DFT results

formula & space group & system & functional & volume [Å^3/atom] & measured \\
\hline
Al3B5N8 & Pmm2 & - & rev-vdW-DF2 & 10 & - \\
PbBi2SnO6 & P4/mmm, No. 123 & - & SevenNet-0 (machine-learned potential) & 17 & - \\
YZrFe2Co2 & Imm2 & - & MACE-MPA-0 (machine-learned potential) & 15 & - \\
Pd3Ni5 & Pm, No. 6 & (001)-plane biaxial strain: -2.4% & MEAM (force field) & 12 & - \\
Fe4SiO8 & P-1, No. 2 & - & PBE+U & 11 & - \\
Li2NbSe2 & P-4m2, No. 115 & P-4m2 ordering, 100% unlike pairs & r2SCAN & 21 & - \\
brookite TiO2 & Pbca & - & MACE-MPA-0 (machine-learned potential) & 11 & volume = 10.72 Å³/atom (diffraction) \\
ordered Na0.5Li0.5MnO2 & P2/m, No. 10 & - & MACE-MPA-0 (machine-learned potential) & 11 & - \\
SnSi5 & P2_1/m, No. 11 & - & r2SCAN+rVV10 & 22 & - \\
InVCSn & P3m1, No. 156 & - & MACE-MPA-0 (machine-learned potential) & 20 & - \\
Ag3Cu3Sn2 & Pm & +1% uniaxial strain along [001] & PBEsol & 16 & - \\
CdNiV3O10 & C2/m, No. 12 & - & PBE+U & 13 & - \\
omeiite (OsAs2) & Pnnm & - & WC & 17 & volume = 16.66 Å³/atom (298 K, diffraction) \\
ordered Mg0.25Cd0.75S & R3m, No. 160 & ε_[0001] = +0.8%, uniaxial & PBEsol & 24 & - \\
AgCuNiBi & F-43m, No. 216 & - & PBE & 17 & - \\
ScTaIn2As2 & F222, No. 22 & - & PBEsol & 19 & - \\
Ga2AlSb3 & Pm & +1% uniaxial strain along [001] & r2SCAN & 29 & - \\
LaPb3 & Pm-3m, No. 221 & - & PBEsol & 29 & volume = 29.52 Å³/atom (diffraction) \\
rhombohedral BaTiO3 & R3m, No. 160 & - & PET-OMat-S (machine-learned potential) & 14 & volume = 12.84 Å³/atom (diffraction) \\
NbPBr & P-6m2, No. 187 & (0001)-plane biaxial strain: -0.75% & PBE+D3(BJ) & 19 & - \\
MnSi2 & I4/mmm, No. 139 & - & PBE & 12 & - \\
In6P5Sb & Cm & -0.5% uniaxial strain along [100] & PBEsol & 27 & - \\
V2Mo2O11 & R-3m, No. 166 & ε_[0001] = -1%, uniaxial & PBE+D3(BJ) & 14 & - \\
ZnTiCTe & R3m & - & r2SCAN & 20 & - \\
SnBi5 & P-62m, No. 189 & - & PBE & 32 & - \\
ordered NiGe0.5Si0.5 & P2_1, No. 4 & - & PET-OMat-S (machine-learned potential) & 12 & - \\
diamond cubic Si & - & - & LDA & 20 & volume = 20.02 Å³/atom (diffraction) \\
Mn3NiO & P4/mmm, No. 123 & - & PBEsol & 11 & - \\
In5N2Sb2As & C2, No. 5 & - & PET-MAD-S 1.6 (machine-learned potential) & 24 & - \\
BaTaO3 & Pm-3m & -1% biaxial strain in the (111) plane & PBEsol & 13 & - \\
ordered In0.75Al0.25Sb0.5As0.5 & C2, No. 5 & - & PBEsol & 30 & - \\
SrGa2TiO6 & R32, No. 155 & - & SevenNet-l3i5 (machine-learned potential) & 11 & - \\